Crystal	Symmetry	Case	Functional	Remark	Result	expt.
K1 Se1	P-62m	Rb on the K site (site 1 of 2), substituted fraction x = 1/18	HSE06	doubtful: it includes the strain energy of another functional's geometry	substitutional energy 0.08 eV	-
Cd1 Mg1 Te3 Zn1 (010) surface	Imm2	8.9 Å thick film	r2SCAN	-	calculated min. direct gap 2.278 eV	-
K1 Na2 O4 V1 (100) surface	I-42m	8.6 Å thick film	PBEsol	-	ionization potential 6.16 eV	-
Au1 Cu1 In2 Zr2	P-4m2	-	r2SCANh	-	calculated Eg 0.18 eV	-
Ge1 S1	Cmcm	-	HSE06+D3(BJ)	-	mean atomic volume 23.1 Å^3/atom	Ge1 S1 (Pnma): volume = 20.48 Å³/atom (diffraction)
Co1 Ni2 Pt1 (100) surface	I4/mmm	7.2 Å thick film	optB88-vdW	-	density of states N(E) averaged over approximately EF ± 0.2 eV 1.496 states/eV per atom; spin polarisation of the electronic states near the Fermi level -75.33 %; maximum spin magnetic moment on a single atom 1.925 μB	-
SrPdTe	P-6m2	-	PET-MAD-S 1.6 (machine-learned potential)	-	mean atomic volume 26.7 Å^3/atom	-
Ag1 Ba1 Bi1 (100) surface	P4/nmm	5.0 Å thick film	PBEsol	-	work function 2.78 eV	-
S1 Se7 Sn3 Ti1	P3m1	N on the Se site (site 4 of 7), substituted fraction x = 1/28	r2SCAN+rVV10	-	cell parameter a 3.735 Å; lattice constant c 24.54 Å; doped-site bond distance d_avg, averaged over the 3 nearest neighbours 2.224 Å; lattice volume change on a per-atom basis -0.980 %	-
La5PSe4	I4/mmm	(110) surface, 9.0 Å film	r2SCAN+rVV10	-	work function 2.43 eV	-
Ca1 F6 Sn1 (001) surface	Fm-3m	8.4 Å thick film	HSE06	-	E_vac − E_CBM 3.59 eV	-
La5Ag2Sb	I4/mcm	neutral N interstitial, 32-atom cell, from the pure elements	MS1	doubtful: it includes the strain energy of another functional's geometry	ΔEf -2.72 eV	-
Au1 Pd2 Y2 (100) surface	P4/mbm	7.4 Å thick film	N12-SX	doubtful	density of states N(E) averaged over approximately EF ± 0.2 eV 0.348 states/eV per atom	-
As1 Sc2 (001) surface	P4/nmm	22.3 Å thick film	r2SCAN+D3(BJ)-ATM	-	surface energy per unit area 1.32 J/m^2	-
C3 Ge5 Si4 Sn4	P1	Ga on the Si site (site 1 of 4), substituted fraction x = 1/8	r2SCAN+SOC	-	density of states N(E) averaged over approximately EF ± 0.4 eV 0.091 states/eV per atom	-
Bi2O3	Pbcn	-	MACE-MPA-0 (machine-learned potential)	doubtful: it relaxed to a cell whose proportions differ from the given one's by over 8%	mean atomic volume 20.1 Å^3/atom	Bi2O3 (P-421c): volume = 16.91 Å³/atom (diffraction)